According to PBEsol, MgHg$_{4}$Te$_{5}$ in I$\bar{4}$m2, No. 119 has a cell volume per atom of 34.4 Å^3/atom.

According to LDA, a (11$\bar{2}$0) slab of In$_{2}$AlP$_{2}$As in P3m1, No. 156 (film thickness 6.2 Å) (remark: doubtful: it includes the strain energy of another functional's geometry) has a γ$_{surf}$ of 0.80 J m⁻².

At the PBEsol level, Ga on the Zn site (site 1 of 2) in 4H-ZnS in P6$_{3}$mc, No. 186 (substitution level 1/16) shows a substitutional energy of 1.62 eV.

According to PBEsol, a (100) slab of Cd$_{2}$ZnS$_{3}$ in C2, No. 5 (film thickness 6.0 Å) has a γ$_{surf}$ of 0.49 J m⁻².

According to PBE, L12 MnNi$_{3}$ has a density of electronic states g(E) within roughly 0.2 eV on either side of the Fermi level of 1.013 states/eV per atom, an average Fermi velocity of 2.634 10⁵ m/s, a spin polarization near the Fermi level of 2.47 % and a maximum site-projected spin moment of 3.259 Bohr magnetons. In experiments on it, the ordered moment is 3.5 μB (for Mn, neutron diffraction).

According to PBE, a (11$\bar{2}$0) slab of Ga$_{2}$CS in R3m, No. 160 (film thickness 7.0 Å) has an average nearest-neighbor distance ⟨d$_{NN}$⟩ of 2.075 Å, a separation of the film's two opposite outermost atomic planes of 5.719 Å and a shortest nearest-neighbor distance of 1.939 Å.

According to PBE+D3(BJ), PbHgSeTe in P6$_{3}$mc, No. 186 has a cell volume per atom of 35.2 Å^3/atom.

According to PBE, TiV$_{2}$MoO$_{10}$ in P4, No. 75 (remark: doubtful) has a unit cell dimension c of 4.345 Å.